K5PtAgO2 (P4/mmm); DFT-PBEsol; density of states within about 0.2 eV of the Fermi level 1.014 states/eV per atom; shear modulus (Hill average) 12.30 GPa; Young's modulus (Hill average) 31.23 GPa; elastic constant C11 46.46 GPa; elastic constant C12 5.72 GPa; elastic constant C13 8.60 GPa
Cl₆CoSn (R-3); DFT-PBEsol; lowest optical phonon at the zone centre (negative if imaginary) 86.49 cm⁻¹
AsO₆SbU, nanosheet; vdW-DF-cx (remark: doubtful); ionization energy 6.34 eV
STeTi (I2₁2₁2₁); DFT-PBEsol (remark: doubtful: the gap is so narrow that the bands may be inverted); hole mass (harmonic mean over directions) 0.397 m_e
HfSe₁₂Zr₃ (Cm), uniaxial [010] strain of +1.5%; DFT-r2SCAN; hole mass (harmonic mean over directions) 0.680 m_e
Ba3Ge4 (Immm), at 4.5 GPa; PET-OMAD-S (machine-learned potential); volume 26.8 Å³/atom; vs lab value: Ba3Ge4 (Cmmm) at ambient pressure: volume 31.12 Å³/atom (diffraction)
BNiTi (P-3m1), lattice parameters set to TiAuB values; DFT-r2SCAN; mean distance to the nearest neighbour 2.280 Å; mean distance from the Ni site to its 12 nearest neighbours 2.937 Å
Hf₂V (C2/m); DFT-HSE06; computed band gap 0.00 eV
Cu₆Ge (R-3m), at 2 GPa; DFT-PBEsol; density of states within about 0.2 eV of the Fermi level 0.286 states/eV per atom
BaFeLaO₆Sn (Pc), in the ferromagnetic phase; vdW-DF2; largest spin moment on one atom 4.005 μB
YPtP (P-6m2); TM; density of states within about 0.2 eV of the Fermi level 0.375 states/eV per atom; mean Fermi velocity 5.415 10⁵ m/s
C₆H₆N₂OSe₂ (P2₁); revTPSS (remark: doubtful: it includes the strain energy of another functional's geometry); formation energy 0.06 eV/atom
CrNi2Ga (P4/mmm); HISS; net magnetic moment 1.21 μB/atom
S₃W₂ (P2₁/m), (001) biaxial strain, ε = +1%; GFN1-xTB (tight binding); volume 17.3 Å³/atom
BaBiO₃ (Pm-3m), at 6 GPa; OFR2; volume 15.8 Å³/atom; vs lab value: BaBiO3 (C2/m) at ambient pressure: volume 16.51 Å³/atom (diffraction)
Ag₂KSe₂Tl (P-3m1); DFT-PBEsol; density 6.645 g/cm³; mean distance to the nearest neighbour 2.834 Å; lattice constant a 4.460 Å; lattice constant c 8.952 Å; mean distance from the K site to its 12 nearest neighbours 3.498 Å
Cl₄Os (Cmmm), (001) biaxial strain, ε = -1%; HSE06+D3; longest distance from Cl to its first shell of neighbours 2.375 Å; strain normal to the (001) plane 0.100 %
BiO₂Y₂ (I4/mmm), at 5 GPa; DFT-r2SCAN; change in volume -5.757 %
Mn₃Se₄Tl₂ (Fmmm); DFT-PBEsol (remark: not the ground state); largest spin moment on one atom 2.929 μB
As₂BiY₃ (P-3m1); DFT-r2SCAN; volume 26.8 Å³/atom
Pt₄Se₈Te₂Zr (P3m1); rVV10; density 8.236 g/cm³; mean distance to the nearest neighbour 2.632 Å; lattice constant a 3.868 Å; lattice constant c 27.36 Å; mean distance from the Zr site to its 6 nearest neighbours 2.826 Å
Ac₂NaOsSe₆ (Fm-3m); DFT-PBEsol; volume 24.7 Å³/atom
1T-TaTe₂ (P-3m1); r2SCAN+rVV10; density 8.763 g/cm³; mean distance to the nearest neighbour 2.795 Å; lattice constant a 3.708 Å; lattice constant c 6.941 Å; mean distance from the Ta site to its 6 nearest neighbours 2.795 Å; vs lab value: TaTe2 (P-3m1): a = 3.7 Å (film, 1 layer, RHEED at room temperature); TaTe2 (phase not stated): density 9.4 g/cm³ (monoclinic)
CoGeO3 (R32); rigid-ion Morse (force field); elastic constant C44 81.55 GPa; Poisson's ratio (Hill average) 0.291; longitudinal speed of sound in a polycrystal 7.124 km/s; transverse speed of sound in a polycrystal 3.870 km/s; elastic Debye temperature 600.3 K